Computed values

TM run on trigonal Li2SnF6 (lithium hexafluorostannate) [P-31m, No. 162] finished: mean atomic volume = 10.5 A^3/atom
DFT-LDA run on tetragonal PbHg2MgTe4 [I-4, No. 82] (remark: without LO-TO splitting) finished: maximum zone-center phonon frequency (no LO-TO splitting) = 250 cm^-1
DFT-LDA run on rhombohedral BiGaF6 [R-3, No. 148] finished: mean atomic volume = 13.4 A^3/atom
mTASK run on orthorhombic In4S4TeSe [Imm2, No. 44] (remark: doubtful) finished: hole effective mass mh* harmonically averaged over directions = 4.567 m_e
LDA (VWN) run on tetragonal Ag3Co [I4/mmm, No. 139] (remark: not the ground state) finished: net magnetic moment μ = 0.41 μB/atom
r2SCAN+D3(BJ) run on tetragonal RuO4 (ruthenium(VIII) oxide) [I-42m, No. 121], at 3 GPa (remark: without LO-TO splitting) finished: maximum zone-center phonon frequency (no LO-TO splitting) = 971 cm^-1
SevenNet-l3i5 (machine-learned potential) run on Cr2InB2 [Cmmm] finished: lowest optical-branch frequency at the BZ center (negative for an imaginary mode) = 83.04 cm^-1
SevenNet-0 (machine-learned potential) run on ScV2Al4 [I4/mmm] finished: Voigt–Reuss–Hill shear modulus = 39.15 GPa, Young's modulus E in the Hill approximation = 106.0 GPa, elastic stiffness constant C11 = 180.6 GPa, elastic stiffness constant C12 = 111.2 GPa, elastic stiffness constant C13 = 84.76 GPa, elastic stiffness constant C33 = 171.7 GPa
optB88-vdW run on rhombohedral In3Al4P6As [R3m, No. 160] finished: calculated electronic band gap = 1.28 eV
HISS+SOC run on greenockite (cadmium(II) sulfide), -2.25% [1-100] uniaxial strain finished: calculated smallest direct gap = 2.629 eV, strain energy per atom = 2.217 meV atom⁻¹, uniaxial stress (tension positive) = -1.215 GPa [lab value: unstrained CdS (P63mc): band gap 2.5 eV]
DFT (r2SCAN) run on tetragonal TaTi4Al5 [P4/mmm, No. 123] finished: formation energy = -0.42 eV per atom
HISS run on Ti6Nb2MoNi3 [Cmmm] finished: calculated electronic band gap = 0.00 eV
DFT (PBEsol) run on BeSnP2 [I-42d] (remark: without LO-TO splitting) finished: maximum zone-center phonon frequency (no LO-TO splitting) = 593 cm^-1
DD-RSH-CAM run on monoclinic SrGe2Cl6 [C2/m, No. 12] finished: calculated electronic band gap = 4.81 eV
MVS run on Hf2N2Te [Immm] finished: hole effective mass mh* harmonically averaged over directions = 0.673 m_e
SevenNet-l3i5+D3(BJ) (machine-learned potential) run on trigonal MgThI6 [P-31m, No. 162] finished: Voigt–Reuss–Hill shear modulus = 5.47 GPa, Young's modulus E in the Hill approximation = 13.96 GPa, elastic stiffness constant C11 = 18.34 GPa, elastic stiffness constant C12 = 4.91 GPa, elastic stiffness constant C13 = 2.92 GPa, elastic stiffness constant C33 = 39.90 GPa
hybrid DFT (HSE06) run on Cu2ZnHfS4 [I-42m] finished: calculated smallest direct gap = 2.391 eV
DFT (PBEsol) run on hexagonal CdZnSSe [P-6m2, No. 187] finished: mean atomic volume = 19.2 A^3/atom
DD-RSH-CAM run on monoclinic PtSSe [C2/m, No. 12], +1.2% equibiaxial strain in (100) finished: calculated smallest direct gap = 1.482 eV
r2SCAN+SOC run on orthorhombic La3Bi2S [Immm, No. 71] finished: electronic DOS in a window of about ±0.2 eV centered on the Fermi energy = 0.391 states/eV per atom
PET-MAD-S 1.6 (machine-learned potential) run on cubic Na2AuBr [Fm-3m, No. 225] finished: lowest optical-branch frequency at the BZ center (negative for an imaginary mode) = 74.01 cm^-1
BLYP+U run on hexagonal AuCoS2 [P6_3/mmc, No. 194] finished: electron effective mass m* = 0.59 m_e
DFT (r2SCAN) run on tetragonal KRb3Sr4Bi4 [I4mm, No. 107], +1.2% equibiaxial strain in (001) finished: mean atomic volume = 48.2 A^3/atom
DFT (r2SCAN) run on orthorhombic Tl4Au4Se2TeS [Imm2, No. 44] finished: formation energy = -0.28 eV per atom